DFT results

* Mn (Im-3m): r2SCAN maximum spin magnetic moment on a single atom 1.201 μ_B; vs measured: Mn (γ): ordered moment = 2.3 μB (for Mn, antiferromagnetic state)
* tetragonal GeNi2O4 (I-42m, no. 121), lattice fixed to that of GeCu2O4: PBE maximum spin magnetic moment on a single atom 0.056 μ_B; vs measured: unstrained GeNi2O4 (spinel, Fd-3m): ordered moment = 2.2 μB (for Ni, neutron diffraction)
* cubic Y2CoTiO6 (Fm-3m, no. 225): HSE06 (remark: doubtful: the run may have ended in a false, metastable or unconverged electronic or spin state) maximum spin magnetic moment on a single atom 0.800 μ_B
* tetragonal Sr2FeTl2O6 (I4/mmm, no. 139): PBE+U maximum spin magnetic moment on a single atom 4.110 μ_B
* cubic SrVO3 (Pm-3m, no. 221), ↑↓↑↓ spin stacking of (111) planes: PBE (remark: doubtful) maximum spin magnetic moment on a single atom 0.000 μ_B, energy difference E − EFM (reference initialized as FM) -10.80 meV per V atom
* CrVO4-III, -1.5% axial strain along [001] at fixed cross-section: PW91 maximum spin magnetic moment on a single atom 2.899 μ_B; vs measured: unstrained CrVO4 (CrVO4 type, Cmcm): ordered moment = 2.1 μB (for Cr, neutron diffraction)
* rhombohedral MnSnTi2O6 (R3, no. 146): PBEsol maximum spin magnetic moment on a single atom 4.378 μ_B
* tetragonal CoZnTe2 (P-4m2, no. 115): r2SCAN maximum spin magnetic moment on a single atom 2.073 μ_B
* orthorhombic Y3Mn8B6 (Fmmm, no. 69): PBE maximum spin magnetic moment on a single atom 1.960 μ_B
* CuCrO2 (C2/m): PBEsol maximum spin magnetic moment on a single atom 2.261 μ_B; vs measured: CuCrO2 (R-3m): ordered moment = 2.8 μB (for Cr, give or take 0.2, the largest moment of an elliptical helix, at 5 K, by neutron diffraction, on a single crystal)
* tetragonal Ni3GeO5 (P4/nmm, no. 129): PBE+U maximum spin magnetic moment on a single atom 1.790 μ_B
* monoclinic Bi2ScFeO6 (Cm, no. 8): WC maximum spin magnetic moment on a single atom 3.825 μ_B